First-principles data

Boltzmann equation in the hybrid HSE06 predicts that Ba3 O4 Zn1 (R$\bar{3}$c, No. 167) (temperature: 300) has a mean phonon thermal conductivity at 300 K from Boltzmann transport with the HSE06 hybrid functional of 1.57 W/mK, a smallest principal value of the HSE06 BTE lattice thermal conductivity tensor at 300 K of 1.55 W/mK, a ratio of maximum to minimum directional lattice thermal conductivity at 300 K from the Boltzmann transport equation with HSE06 of 1.03, an average fractional linewidth Γ/ω at T = 300 K from the HSE06 phonon BTE of 5.90 % and a relative weight of the Wigner coherence term in κ$_{lat}$ at 300 K (BTE with the HSE06 hybrid functional) of 29.00 %.
Boltzmann equation in the hybrid HSE06 predicts that N2 Si1 (Pa$\bar{3}$, No. 205) (temperature: 300) has a mean phonon thermal conductivity at 300 K from Boltzmann transport with the HSE06 hybrid functional of 239.00 W/mK, a smallest principal value of the HSE06 BTE lattice thermal conductivity tensor at 300 K of 239.00 W/mK, a ratio of maximum to minimum directional lattice thermal conductivity at 300 K from the Boltzmann transport equation with HSE06 of 1.00, an average fractional linewidth Γ/ω at T = 300 K from the HSE06 phonon BTE of 0.13 % and a relative weight of the Wigner coherence term in κ$_{lat}$ at 300 K (BTE with the HSE06 hybrid functional) of 0.40 %.
Boltzmann equation in the hybrid HSE06 predicts that Cu2ZnSiTe2S2 (Fmm2) (temperature: 300) has a mean phonon thermal conductivity at 300 K from Boltzmann transport with the HSE06 hybrid functional of 4.21 W/mK, a smallest principal value of the HSE06 BTE lattice thermal conductivity tensor at 300 K of 3.67 W/mK, a ratio of maximum to minimum directional lattice thermal conductivity at 300 K from the Boltzmann transport equation with HSE06 of 1.32, an average fractional linewidth Γ/ω at T = 300 K from the HSE06 phonon BTE of 3.08 % and a relative weight of the Wigner coherence term in κ$_{lat}$ at 300 K (BTE with the HSE06 hybrid functional) of 2.43 %.
Boltzmann equation in the hybrid HSE06+D3 predicts that S3 Ti1 (P2$_{1}$/m, No. 11) (temperature: 300) has a mean phonon thermal conductivity at 300 K from Boltzmann transport with the HSE06 hybrid functional of 10.99 W/mK, a smallest principal value of the HSE06 BTE lattice thermal conductivity tensor at 300 K of 2.34 W/mK, a ratio of maximum to minimum directional lattice thermal conductivity at 300 K from the Boltzmann transport equation with HSE06 of 8.26, an average fractional linewidth Γ/ω at T = 300 K from the HSE06 phonon BTE of 1.70 % and a relative weight of the Wigner coherence term in κ$_{lat}$ at 300 K (BTE with the HSE06 hybrid functional) of 2.00 %. In experiments on it, the thermal conductivity is 3.7 W/(m K) (polycrystal, 95% dense, 325 K, laser flash diffusivity).
Boltzmann equation in the hybrid HSE06+D3 gives Cu1 S2 Sb1 (Pnma, No. 62) (temperature: 300) a mean phonon thermal conductivity at 300 K from Boltzmann transport with the HSE06 hybrid functional of 4.29 W/mK, a smallest principal value of the HSE06 BTE lattice thermal conductivity tensor at 300 K of 2.62 W/mK, a ratio of maximum to minimum directional lattice thermal conductivity at 300 K from the Boltzmann transport equation with HSE06 of 2.32, an average fractional linewidth Γ/ω at T = 300 K from the HSE06 phonon BTE of 3.40 % and a relative weight of the Wigner coherence term in κ$_{lat}$ at 300 K (BTE with the HSE06 hybrid functional) of 4.00 %. Experimentally, it has a thermal conductivity of 1.5 W/(m K) (300 K).
Boltzmann equation in the hybrid HSE06 predicts that Ge3 P4 (P$\bar{4}$3m, No. 215) (temperature: 300) has a mean phonon thermal conductivity at 300 K from Boltzmann transport with the HSE06 hybrid functional of 24.74 W/mK, a smallest principal value of the HSE06 BTE lattice thermal conductivity tensor at 300 K of 24.74 W/mK, a ratio of maximum to minimum directional lattice thermal conductivity at 300 K from the Boltzmann transport equation with HSE06 of 1.00, an average fractional linewidth Γ/ω at T = 300 K from the HSE06 phonon BTE of 0.28 % and a relative weight of the Wigner coherence term in κ$_{lat}$ at 300 K (BTE with the HSE06 hybrid functional) of 0.53 %.
Boltzmann equation in the hybrid HSE06 gives wurtzite-derived Mg$_{2}$PN$_{3}$ (temperature: 300) a mean phonon thermal conductivity at 300 K from Boltzmann transport with the HSE06 hybrid functional of 28.39 W/mK, a smallest principal value of the HSE06 BTE lattice thermal conductivity tensor at 300 K of 23.25 W/mK, a ratio of maximum to minimum directional lattice thermal conductivity at 300 K from the Boltzmann transport equation with HSE06 of 1.40, an average fractional linewidth Γ/ω at T = 300 K from the HSE06 phonon BTE of 0.89 % and a relative weight of the Wigner coherence term in κ$_{lat}$ at 300 K (BTE with the HSE06 hybrid functional) of 1.40 %.
Boltzmann equation in the hybrid HSE06 gives Cu2 Se1 Sn1 Te3 Zn1 (Cm, No. 8) (temperature: 300) a mean phonon thermal conductivity at 300 K from Boltzmann transport with the HSE06 hybrid functional of 6.39 W/mK, a smallest principal value of the HSE06 BTE lattice thermal conductivity tensor at 300 K of 5.66 W/mK, a ratio of maximum to minimum directional lattice thermal conductivity at 300 K from the Boltzmann transport equation with HSE06 of 1.20, an average fractional linewidth Γ/ω at T = 300 K from the HSE06 phonon BTE of 1.71 % and a relative weight of the Wigner coherence term in κ$_{lat}$ at 300 K (BTE with the HSE06 hybrid functional) of 1.48 %.
Boltzmann equation in the hybrid HSE06 gives Be1 S5 Zn4 (I$\bar{4}$, No. 82) (temperature: 300) a mean phonon thermal conductivity at 300 K from Boltzmann transport with the HSE06 hybrid functional of 17.86 W/mK, a HSE06 lattice thermal conductivity along the least conductive direction at 300 K of 17.4 W/mK, a ratio of maximum to minimum directional lattice thermal conductivity at 300 K from the Boltzmann transport equation with HSE06 of 1.04, an average fractional linewidth Γ/ω at T = 300 K from the HSE06 phonon BTE of 0.90 % and a relative weight of the Wigner coherence term in κ$_{lat}$ at 300 K (BTE with the HSE06 hybrid functional) of 1.00 %.
Boltzmann equation in the hybrid HSE06+D3 predicts that Ge2 Te3 (P$\bar{3}$1m, No. 162) (temperature: 300) (remark: without scattering by electrons) has a mean phonon thermal conductivity at 300 K from Boltzmann transport with the HSE06 hybrid functional of 1.94 W/mK, a smallest principal value of the HSE06 BTE lattice thermal conductivity tensor at 300 K of 1.55 W/mK and a ratio of maximum to minimum directional lattice thermal conductivity at 300 K from the Boltzmann transport equation with HSE06 of 1.38.
Boltzmann equation in the hybrid HSE06+D3 predicts that YTeBr (Pmmn) (temperature: 300) has a mean phonon thermal conductivity at 300 K from Boltzmann transport with the HSE06 hybrid functional of 4.03 W/mK, a smallest principal value of the HSE06 BTE lattice thermal conductivity tensor at 300 K of 1.15 W/mK, a ratio of maximum to minimum directional lattice thermal conductivity at 300 K from the Boltzmann transport equation with HSE06 of 4.90, an average fractional linewidth Γ/ω at T = 300 K from the HSE06 phonon BTE of 1.80 % and a relative weight of the Wigner coherence term in κ$_{lat}$ at 300 K (BTE with the HSE06 hybrid functional) of 2.00 %.
Boltzmann equation in the hybrid HSE06 predicts that Cu3 Ga3 Se8 Si1 (P$\bar{4}$, No. 81) (temperature: 300) has a mean phonon thermal conductivity at 300 K from Boltzmann transport with the HSE06 hybrid functional of 5.20 W/mK, a smallest principal value of the HSE06 BTE lattice thermal conductivity tensor at 300 K of 4.86 W/mK, a ratio of maximum to minimum directional lattice thermal conductivity at 300 K from the Boltzmann transport equation with HSE06 of 1.21 and an average fractional linewidth Γ/ω at T = 300 K from the HSE06 phonon BTE of 1.75 %.